crystal	space group	case	functional	atomic volume [Å³/atom]	expt.
NdAlSi2	#164	-	GAM	20.1	-
Nb2W2CN2	#44	-	hybrid DFT (HSE06)	11.4	-
SrLi2Ni	#63	-	SOGGA	21.5	-
Y8Ni	#189	-	SevenNet-l3i5 (machine-learned potential)	29.8	-
InZrSc5Sn	#38	-	MACE-MPA-0 (machine-learned potential)	22.8	-
Ti2SiC	P63/mmc	-	vdW-DF3-opt1	12.7	-
NaPb4Ta3O12	#229	-	hybrid DFT (HSE06)	13.6	-
Ba3NiO4	R-3c	+2% uniaxial strain along [0001]	PET-OMat-S (machine-learned potential)	19.4	-
WNb2Co	#166	-	DFT (PBEsol)	15.4	-
Ag6AsPS6	R3	-	PET-OMAD-S (machine-learned potential)	20.2	-
calcium silicon nitride (CaSiN2)	#122	-	SCAN+rVV10	11.9	CaSiN2 (Pbca): volume 12.11 Å³/atom (150 K, diffraction)
GeSb4S7	#164	-	rev-vdW-DF2	23.5	-
TaNbW6S12Se4	#44	-	rVV10	19.6	-
In	R-3m	-	MACE-MPA-0 (machine-learned potential)	35.2	In (I4/mmm): volume 25.49 Å³/atom (diffraction)
GeMg4O5	#139	-	DFT (PBEsol)	10.3	-
Pd2GeSi	#26	-	MACE-MPA-0 (machine-learned potential)	15.5	-
CaGa2Sb	P4/mmm	-	hybrid DFT (HSE06)	23.3	-
NiRh2Cu5	#47	-	DFT (r2SCAN)	12.1	-
antiperovskite Ba3SnO	Pm-3m	-	PET-MAD-S 1.6 (machine-learned potential)	32.5	volume 32.34 Å³/atom (diffraction)
TaS2	R-3m	-	r2SCAN+D3(BJ)	19.7	TaS2 (Fmm2): volume 35.06 Å³/atom (diffraction)
C11H20N2Te3	#1	-	rVV10	11.7	-
Pd7GeSi6	#123	-	MACE-MPA-0 (machine-learned potential)	14.6	-
MnCoPd2Ni8	#2	+0.8% (001) biaxial strain	DFT (PBEsol)	11.5	-
NiAs-type NbS	P63/mmc	at 2.5 GPa	DFT (PBEsol)	14.9	NbS (P63/mmc) at ambient pressure: volume 15.42 Å³/atom (diffraction)